DFT results

Rb4HClBr2 (space group P2/m)
functional: optB88-vdW
calculated VBM–CBM gap: 3.62 eV

As4 Ca3 Pd1 (space group Immm)
functional: r2SCAN
calculated VBM–CBM gap: 0.00 eV

Al5 P4 Sb1 (space group Imm2)
functional: HSE06
calculated VBM–CBM gap: 1.21 eV

half-Heusler ZrIrSb
functional: DD-RSH-CAM
calculated VBM–CBM gap: 1.89 eV
measured: optical gap 1.9 eV (diffuse reflectance)

Ga1 Rb1 Te2 (space group I4/mcm)
functional: HSE06
calculated VBM–CBM gap: 1.66 eV

Al3 As5 Ga1 Sc1 (space group Imm2)
functional: B1WC
calculated VBM–CBM gap: 1.95 eV

RbScC2S4O2 (space group P-1)
functional: HSE12s
calculated VBM–CBM gap: 2.49 eV

Hg3 Se4 Te2 Zn3 (space group Cm)
functional: r2SCAN+D3(BJ)
calculated VBM–CBM gap: 0.34 eV

ilmenite-type sodium manganese trichloride
functional: HISS
calculated VBM–CBM gap: 6.05 eV

Zn2STe (space group P-4m2), -0.8% uniaxial strain along [001]
functional: DD-PBE0
calculated VBM–CBM gap: 1.79 eV
measured: unstrained ZnS0.5Te0.5 (alloy): band gap 2.36 eV

Ir1 Pt10 Rh1 (space group I4/mmm)
functional: SG4
calculated VBM–CBM gap: 0.00 eV

Ga7P2N4Sb (space group R3m)
functional: HISS
calculated VBM–CBM gap: 0.00 eV

LiAlS2 (space group R-3m)
functional: TPSSh
calculated VBM–CBM gap: 3.42 eV

Hf1 O4 Sn1 (space group Cmmm), -4.5% (001) biaxial strain, out-of-plane dimension fixed
functional: r2SCAN
calculated VBM–CBM gap: 3.75 eV

Fe1 P1 Te1 (space group P21/c)
functional: B1WC
calculated VBM–CBM gap: 1.93 eV

Ba2 O6 Ru1 Sc1 (space group R-3m), same cell size and shape as Ba2LaRuO6
functional: HSE06
calculated VBM–CBM gap: 1.98 eV

Cd1 Se4 Zn3 (space group Amm2)
functional: HISS
calculated VBM–CBM gap: 2.54 eV
measured: Cd1 Se4 Zn3 (alloy, F-43m): band gap 2.46 eV (film, 15 K, photoluminescence)

Sc2GaN3 (space group Pmmm), on the lattice of Sc2InN3
functional: RS-DDH
calculated VBM–CBM gap: 1.36 eV

Cu1 Ga2 Ti1 (space group P4/mmm)
functional: HSE06
calculated VBM–CBM gap: 0.00 eV

Cu2 Ge1 Hg1 S2 Te2 (space group Fmm2)
functional: PBEsol+D3(BJ)
calculated VBM–CBM gap: 0.00 eV

C1 Ta2 Zr1 (space group Cmmm), biaxially strained by -1% in the (001) plane
functional: r2SCAN
calculated VBM–CBM gap: 0.00 eV

N3 Sc4 (space group I4/mmm)
functional: HSE06
calculated VBM–CBM gap: 0.00 eV

Ru1 W2 (space group Cmmm)
functional: HSE06
calculated VBM–CBM gap: 0.00 eV

Cu7 Ge1 (space group Fm-3m), sheared by +0.75% between the [110] and [001] axes
functional: HSE06
calculated VBM–CBM gap: 0.00 eV